First-principles data

crystal & space group & measured & functional & result \\
\hline
triclinic Cu$_4$O$_9$As$_2$ & P-1, triclinic & - & r2SCAN+U & largest local spin moment inside an integration sphere 0.73 μ_B \\
monoclinic FeBaGe$_2$ & C2/m, monoclinic & - & r²SCAN & largest local spin moment inside an integration sphere 2.90 μ_B \\
KMnAlH6 & P-6m2 & - & r²SCAN & largest local spin moment inside an integration sphere 0.59 μ_B \\
Rb2FeO4 & Pnma & - & r2SCAN+U & largest local spin moment inside an integration sphere 1.43 μ_B; energy of the lowest competing magnetic order relative to the lowest altermagnetic order -0.7 meV per magnetic atom \\
NbFeNiGa & I-4m2 & - & r²SCAN & largest local spin moment inside an integration sphere 2.02 μ_B \\
U2RuGa8 & P4/mmm, no. 123 & - & r²SCAN & largest local spin moment inside an integration sphere 2.21 μ_B \\
tetragonal FeBa$_2$O$_3$Br & P4/nmm, tetragonal & - & r2SCAN+U+rVV10 & largest local spin moment inside an integration sphere 3.75 μ_B \\
triclinic W$_2$AlMnO$_8$ & P-1, triclinic & - & r2SCAN+U & largest local spin moment inside an integration sphere 4.02 μ_B \\
3R-NbS$_2$ & - & - & r2SCAN+rVV10 & largest local spin moment inside an integration sphere 0.43 μ_B \\
cubic NiBa$_2$TeO$_6$ & Fm-3m, cubic & - & r2SCAN+U & largest local spin moment inside an integration sphere 1.73 μ_B \\
L21 GaCrFe$_2$ & - & - & r²SCAN & largest local spin moment inside an integration sphere 2.53 μ_B \\
monoclinic Ta$_2$CrO$_5$N & Pc, monoclinic & - & r2SCAN+U & largest local spin moment inside an integration sphere 2.44 μ_B; energy of the lowest competing magnetic order relative to the lowest altermagnetic order -1.5 meV per magnetic atom \\
tetragonal Pt$_3$VY$_2$Ge$_4$ & P-4m2, tetragonal & - & r²SCAN & largest local spin moment inside an integration sphere 2.02 μ_B \\
monoclinic RuTl$_3$K$_3$O$_8$ & C2/m, monoclinic & - & r²SCAN & largest local spin moment inside an integration sphere 1.23 μ_B \\
tetragonal PuFr$_4$O$_5$ & I4, tetragonal & - & r2SCAN+U & largest local spin moment inside an integration sphere 1.97 μ_B \\
monoclinic RuBrCl$_5$ & C2/c, monoclinic & - & r2SCAN+rVV10 & largest local spin moment inside an integration sphere 1.20 μ_B; energy of the lowest competing magnetic order relative to the lowest altermagnetic order -2.9 meV per magnetic atom \\
monoclinic MoCu$_3$La$_4$O$_{12}$ & P2$_1$/m, monoclinic & - & r2SCAN+U & largest local spin moment inside an integration sphere 0.62 μ_B \\
tetragonal CuUPO & P4/nmm, tetragonal & ordered moment = 2.42 μB (for U, 2 K, neutron powder diffraction) & r²SCAN & largest local spin moment inside an integration sphere 1.77 μ_B \\
orthorhombic In$_4$PtEu & Cmcm, orthorhombic & - & r²SCAN & largest local spin moment inside an integration sphere 6.84 μ_B \\
tetragonal InMnMgO$_4$ & P4$_1$22, tetragonal & - & r2SCAN+U & largest local spin moment inside an integration sphere 3.39 μ_B; energy of the lowest competing magnetic order relative to the lowest altermagnetic order -3.7 meV per magnetic atom \\
tetragonal GaCrSc$_2$C & P4/mmm, tetragonal & - & r²SCAN & largest local spin moment inside an integration sphere 2.43 μ_B \\
monoclinic Nb$_2$Ti$_2$Cu$_3$O$_{12}$ & C2/m, monoclinic & - & r2SCAN+U & largest local spin moment inside an integration sphere 0.69 μ_B \\
monoclinic PuCeLi$_2$Se$_4$ & P2/m, monoclinic & - & r²SCAN & largest local spin moment inside an integration sphere 4.83 μ_B \\
Rb3Ce2SnS6 & C2/m & - & r2SCAN+rVV10 & largest local spin moment inside an integration sphere 0.57 μ_B \\